Task: estimate the r2SCAN+D3(BJ) result for titanium(IV) selenide (P6₃mc, hexagonal) ((0001) in-plane biaxial strain of +0.8%).
Answer: wavenumber of the lowest-lying optical phonon at the Brillouin zone centre (negative if imaginary) 22.27 cm⁻¹

Task: estimate the hybrid DFT (HSE06) result for Zn₂Cd₃Se₄Te (Cm, monoclinic) (at 2 gigapascals) (remark: without LO-TO splitting).
Answer: maximum zone-center phonon frequency (no LO-TO splitting) 223 cm⁻¹

Q: What does DFT (r2SCAN) give for Ca₂As (I4/mmm, tetragonal)?
A: The electronic density of states near the Fermi level (within about 0.4 eV) is 0.220 states/eV per atom and the highest zone-center phonon frequency of the computed cell is 279.7 cm⁻¹.

Q: What does DFT-PBEsol give for AlSc₂N₃ (I4/mmm, tetragonal) (+2.25% [001] uniaxial strain, lateral dimensions fixed)?
A: The wavenumber of the lowest-lying optical phonon at the Brillouin zone centre (negative if imaginary) is 134.5 cm⁻¹.

Task: estimate the Stillinger-Weber (force field) result for CdZn3SeS3 (Amm2).
Answer: bulk modulus 80 GPa

Q: What does hybrid DFT (HSE06) give for AgCu6In (P-6m2)?
A: The V/N is 13.9 Å³ per atom.

Task: estimate the mBEEF result for Ru₃NbB (Pm3̄m, cubic).
Answer: electronic density of states near the Fermi level (within about 0.2 eV) 0.281 states/eV per atom

Q: What does GFN1-xTB (tight binding) give for Ga2AlP2As (P-3m1)?
A: The elastic stiffness c44 is 36.56 GPa, the ν_VRH is 0.320, the longitudinal acoustic velocity (polycrystalline average) is 5.162 km s⁻¹, the S-wave velocity of the polycrystalline material is 2.657 km s⁻¹ and the Debye temperature (elastic) is 336.2 K.

Q: What does mBJ give for Mg3ZnO4 (Pmm2) (at 4 GPa)?
A: The calculated smallest direct gap is 4.946 eV.

Q: What does DFT (r2SCAN) give for SnPt (Pnma, orthorhombic)?
A: The V/N is 19.6 Å³ per atom.
When SnPt (P63/mmc) is measured, the volume is 19.91 Å³/atom (diffraction).

Q: What does DFT (r2SCAN) give for V₅HfC₃N₃ (P3m1, trigonal) (remark: doubtful)?
A: The ρ(300 K) is 104.0 uOhm cm.

Q: What does AM05 give for Al₇N₃Sb₄ (R3, rhombohedral) (remark: doubtful: it includes the strain energy of another functional's geometry)?
A: The formation energy per atom is -0.35 eV atom⁻¹.